First-principles data

r2SCAN gives tetragonal GaAl₅As₆ (P4̄m2, no. 115) a lattice constant a of 4.016 Å and a unit cell dimension c of 17.00 Å.
HSE06 predicts that a selenium-on-boron substitution (Se_B) in tetragonal Sc₂Rh₅ZnB₂ (P4/mbm, no. 127) (1 out of 8) has a substitutional energy of 1.64 eV.
r2SCAN predicts that the (11-20) surface of CsLiZrF6 (P312) (8.2 Å film) has a surface energy σ of 0.61 J/m2.
HSE06 predicts that rhombohedral CaSnO₃ (R3̄, no. 148) has a lattice constant a of 5.500 Å, a unit cell dimension c of 15.36 Å, a mass density of 5.120 g/cm^3, a mean NN distance of 2.101 Å and a mean bond length at the Ca site for 6-fold coordination of 2.382 Å. Experimentally, CaSnO3 (R-3) has a = 5.487, c = 15.287 Å (diffraction). Experimentally, CaSnO3 (perovskite type, Pnma) has a density of 5.572 g/cm³ (X-ray cell volume).
r2SCAN predicts that the orthorhombic Ni₅Si₂ (110) surface (Cccm, no. 66) (10.0 Å thin film) has a surface energy σ of 1.95 J/m2.
LDA gives neutral antisite molybdenum on the silicon sublattice (Mo_Si) (site 3 of 3) in tetragonal MoCo₃Si₅ (I4̄m2, no. 119) (36-atom host supercell) a mean density of states in a window of roughly ±0.4 eV centred on E_F of 0.318 states/eV per atom.
PBEsol gives the orthorhombic NaNpCO₅ (100) surface (Pmn2₁, no. 31) (7.3 Å thin film) a largest atomic spin magnetic moment of 1.663 μ_B.
HSE06 gives rhombohedral In₅Al₃As₈ (R3m, no. 160) a theoretical largest energy gap near the Fermi level of 1.050 eV and a theoretical E_LUMO − E_HOMO of 1.050 eV.
TASK gives the (110) surface of RbPS3 (Immm) (21.4 Å film) an ionization potential (IP) of 5.45 eV.
HISS gives monoclinic Sr₄Ca₃Au₂ (C2/m, no. 12) a mean density of states in a window of roughly ±0.4 eV centred on E_F of 0.729 states/eV per atom.
SevenNet-0+D3(BJ) (machine-learned potential) gives a 2D slab of monoclinic MgCdI₄ (P2/m, no. 10) (1 monolayer) a cleavage energy of 0.20 J/m2.
r2SCAN gives InGaTeS (Pm) an orientationally averaged effective hole mass (harmonic average) of 0.356 m_0.
r2SCAN predicts that the rhombohedral CaHfO₃ (112̄0) surface (R3̄, no. 148) (5.5 Å thin film) has an ionization potential (IP) of 6.17 eV.
r2SCAN+rVV10 gives a neutral Cr vacancy in CrHfCN (Cm) (32-atom cell, from the pure elements) (remark: doubtful: it includes the strain energy of another functional's geometry) a defect formation enthalpy ΔH_f of 4.68 eV.
TM gives Te substituting for P in TaCo2P2 (P-3m1) (1 in 12) (remark: doubtful: it includes the strain energy of another functional's geometry) a substitutional energy of 3.03 eV.
LDA predicts that monoclinic BiAl₃O₆ (C2, no. 5) has an atomic volume of 13.3 Å3/atom.
r2SCAN+SOC predicts that a lead-on-tin substitution (Pb_Sn) (site 1 of 7) in triclinic Co₂Sn₁₃ (P1̄, no. 2) (1 out of 26) (remark: doubtful: it includes the strain energy of another functional's geometry) has a substitutional energy of 0.19 eV.
PET-OMat-S (machine-learned potential) gives orthorhombic MgInBi (Pnma, no. 62) a minimum optical phonon frequency ω_min at the Γ point (imaginary modes negative) of 22.51 1/cm.
WC predicts that the monoclinic CoNi₂Sn₄ (110) surface (C2/m, no. 12) (3.8 Å thin film) has a work function of 4.34 eV.
PBEsol gives antifluorite Mg2Ge (Fm-3m) a bulk elastic modulus of 53 GPa. In experiments on it, the bulk modulus is 54.6 GPa (Voigt average from measured stiffnesses).
r2SCAN predicts that a copper-on-niobium substitution (Cu_Nb) in hexagonal Nb₃S₄ (P6₃/m, no. 176) (1 out of 12) has a substitutional energy of 2.33 eV.
LDA predicts that the orthorhombic RbNa₂AuO₂ (100) surface (Pnnm, no. 58) (11.2 Å thin film) (remark: doubtful: it includes the strain energy of another functional's geometry) has a surface energy σ of 0.59 J/m2.
r2SCAN predicts that the (11-20) surface of B4PAsSb2 (R3m) (8.7 Å film) has a surface energy σ of 1.22 J/m2.
r2SCAN gives a (110) slab of Zr₂AsN (slab thickness ca. 8 Å, Miller indices {100} in the underlying cubic lattice, C substitution at the outermost As positions) (remark: doubtful) a mean density of states in a window of roughly ±0.2 eV centred on E_F of 0.323 states/eV per atom.